Simulation summary

formula, space group, system, method, remark, result, measured
Fe₂CoPdNi₄, Pmmm, -, PBEsol, -, formation energy -0.06 eV/atom, -
InScO3, C2/m, -, SevenNet-0 (machine-learned potential), -, shear modulus (Hill average) 31.26 GPa; Young's modulus (Hill average) 86.96 GPa, -
NiAs-type MoN, P6₃/mmc, -2.4% uniaxial strain parallel to [0001], PBEsol, -, volume 9.7 Å³/atom, unstrained MoN (P63mc): volume 10.01 Å³/atom (diffraction)
Cs₂TeCl₆, Fm-3m, cell parameters taken from Rb₂TeCl₆, PBEsol, -, lowest optical phonon at the zone centre (negative if imaginary) 49.78 cm⁻¹, -
In₂GaAlN₄, P2₁, -, PBEsol, -, lowest optical phonon at the zone centre (negative if imaginary) 97.69 cm⁻¹, -
gupeiite (Fe₃Si), -, -, PBE, -, magnetic moment 1.24 μB/atom, "saturation moment per atom 1.27 μB (D0_3, 6.5 K, bulk, prepared at 800 C)"
ordered CdSe₀.₅S₀.₅, Pmn2₁, (001)-plane biaxial strain: +1%, PBE, -, "energy relative to the unstrained cell 0.613 meV/atom; mean in-plane stress, positive in tension 0.432 GPa", -
orthorhombic SiS₂, -, -2.25% uniaxial strain parallel to [010], PBE+D3, -, electron effective mass 0.95 m_e, -
ordered Ta₀.₅Nb₀.₅C, P4/mmm, -, PBEsol, -, density 11.28 g/cm³; mean distance to the nearest neighbour 2.221 Å, -
wurtzite SnC, P6₃mc, -, PBE0, -, computed band gap 2.30 eV, -
Bi₅SbS₆, P3m1, -, PET-OMat-S (machine-learned potential), doubtful: it includes the strain energy of another functional's geometry, formation energy -0.25 eV/atom, -
Ti2TaNbN4, P2/m, -, r2SCAN+rVV10, -, volume 10.1 Å³/atom, -
CdZn4S3Se2, R3m, -, r2SCAN+D4, -, formation energy -0.89 eV/atom, -
omega-Zr, P6/mmm, -, PBEsol, -, density of states within about 0.2 eV of the Fermi level 1.009 states/eV per atom; mean Fermi velocity 3.354 10⁵ m/s; shear modulus (Hill average) 45.61 GPa; Young's modulus (Hill average) 119.1 GPa; elastic constant C11 175.3 GPa; elastic constant C12 78.62 GPa, "shear modulus 45.1 GPa (ultrasonic interferometry at 6.9-10.9 GPa), Young's modulus 118.3 GPa (ultrasonic velocities)"
ZnCo2S4, Fd-3m, "+2.4% biaxial strain in the (110) plane, other dimensions held", PBEsol, -, mean distance to the nearest neighbour 2.271 Å; shortest distance from S to its first shell of neighbours 2.253 Å; longest distance from S to its first shell of neighbours 2.373 Å, -
ordered Sn₀.₁Si₀.₄Ge₀.₅, R3m, -, PET-OMat-S (machine-learned potential), -, shear modulus (Hill average) 43.67 GPa; Young's modulus (Hill average) 106.7 GPa; elastic constant C11 126.1 GPa; elastic constant C12 33.36 GPa; elastic constant C13 28.68 GPa; elastic constant C33 141.7 GPa, -
In₂Al₄As₄BiP, P3m1, pressure: 1.5 GPa, r2SCAN+SOC, -, density of states within about 0.4 eV of the Fermi level 0.125 states/eV per atom, -
Mg₆SSe₄Te, P3m1, -, HSE03, -, computed band gap 2.18 eV, -
Mo₂TiSe₆, P-3m1, -, rev-vdW-DF2, -, formation energy -0.67 eV/atom, -
Cs₂NiO₂, I4/mmm, -, WC, -, magnetic moment 0.40 μB/atom, -
YCu2Lu, Fm-3m, -, r²SCAN, -, elastic constant C44 39.66 GPa; Poisson's ratio (Hill average) 0.288; longitudinal speed of sound in a polycrystal 4.032 km/s; transverse speed of sound in a polycrystal 2.201 km/s; elastic Debye temperature 269.6 K, -
Cu2PbNP, P4/mmm, -, PBE, -, formation energy 0.51 eV/atom, -
alpha-Si₃N₄, P31c, -, PBEsol, -, electron effective mass 0.69 m_e, "Si3N4 (amorphous): electron mass 0.5 m_e (film, approximate value)"
Ba2SrTi3O9, Amm2, -1.5% uniaxial strain along [100], rigid-ion Morse (force field), doubtful, volume 12.5 Å³/atom, -